{"formula": "orthorhombic Ni2Si", "xc": "optB86b-vdW", "lattice constant a [angstrom]": 4.993, "unit cell dimension b [angstrom]": 3.719, "c-axis lattice parameter [angstrom]": 7.034, "measured": "a = 4.99, b = 3.72, c = 7.03 Å (diffraction, on the paper's own axes)"}
{"formula": "orthorhombic perovskite SrHfO3", "sg": "Pnma, orthorhombic", "xc": "MS2", "lattice constant a [angstrom]": 5.787, "unit cell dimension b [angstrom]": 8.149, "c-axis lattice parameter [angstrom]": 5.757, "measured": "a = 4.069 Å (perovskite, pseudocubic cell, on the paper's own axes)"}